First-principles data

| formula | symmetry | system | theory | remark | calculated least direct gap [eV] | observed |
|---|---|---|---|---|---|---|
| RbBiGeS₄ | P2₁/c, monoclinic | after r2SCAN+rVV10 structural relaxation | PBE0 | - | 3.39 | - |
| orthorhombic SiSe₂ | - | after r2SCAN+rVV10 structural relaxation | HSE06 with spin-orbit coupling | - | 2.85 | - |
| Na₂ZnGe₂Se₆ | I4/mcm, tetragonal | after r2SCAN+rVV10 structural relaxation | G0W0 from PBE | - | 2.71 | - |
| powellite (CaMoO₄) | - | - | r2SCANh | - | 4.73 | band gap 4.5 eV (tetragonal scheelite, single crystal, optical absorption) |
| cubic Rb₂TeI₆ | - | after r2SCAN+rVV10 structural relaxation | G0W0 from r2SCAN | - | 2.75 | - |
| rocksalt AgCl | Fm-3m, cubic | - | HSE06+D3 | - | 4.64 | smallest direct gap 5.15 eV |
| Mn₄Nb₂O₉ | P-3c1, trigonal | - | r2SCAN | - | 1.98 | - |
| Pb₄(BO₃)₂(SO₄) | P2₁/c, monoclinic | structure from r2SCAN relaxation | r2SCAN0 | - | 5.38 | band gap 4.03 eV (monoclinic) |
| weissbergite (TlSbS2) | P-1 | - | LDA | - | 0.75 | smallest direct gap 1.69 eV (300 K, reflectivity) |
| In₄(P₂S₆)₃ | P2₁/c, monoclinic | after r2SCAN+rVV10 structural relaxation | PBE0 | - | 3.31 | - |
| hexagonal TbInO₃ | P6₃cm, hexagonal | - | BLYP | 4f levels left out | 2.09 | - |
| SbO2 | Pna21 | - | LAK | - | 2.71 | band gap 3.26 eV (powder, UV-vis absorption at room temperature) |
| Na₂In₂GeSe₆ | Cc, monoclinic | after r2SCAN+rVV10 structural relaxation | mBJ | - | 2.28 | band gap 2.47 eV (monoclinic) |
| rhombohedral B₄C | - | - | BEEF-vdW | - | 1.64 | band gap 2.0 eV (icosahedral) |
| B1 MnO | - | using the r2SCAN+U-optimized structure | HISS | - | 4.69 | - |
| Be₃Al₂Si₆O₁₈ beryl | - | - | r2SCAN | - | 6.23 | band gap 8.9 eV (single crystal, 300 K, estimate from VUV reflection and luminescence excitation spectra) |
| Bi₂CdS₄ | C2/m, monoclinic | after r2SCAN+rVV10 structural relaxation | PBE0 | - | 2.76 | - |
| spinel Ge₃N₄ | - | - | HSE06+D3 | - | 3.63 | - |
| rocksalt RbI | - | after r2SCAN+rVV10 structural relaxation | evGW0 | - | 6.80 | band gap 6.15 eV (NaCl structure) |
| Cu2CoSnS4 | I-42m | - | PBE0 | - | 2.39 | - |
| beta-CdTeO₃ | Pnma, orthorhombic | structure from r2SCAN relaxation | PBEsol-1/2 | - | 3.87 | - |
| La₂ZrS₅ | Pnma, orthorhombic | structure from r2SCAN relaxation | HISS | - | 2.23 | - |
| AgBiP₂S₆ | P-1, triclinic | after r2SCAN+rVV10 structural relaxation | G0W0 from r2SCAN, plus r2SCAN's shift by spin-orbit coupling | - | 1.95 | band gap 1.7 eV (powder, 295 K, diffuse reflectance) |
| cubic GeTe | Fm-3m | - | HSE06 | - | 0.44 | - |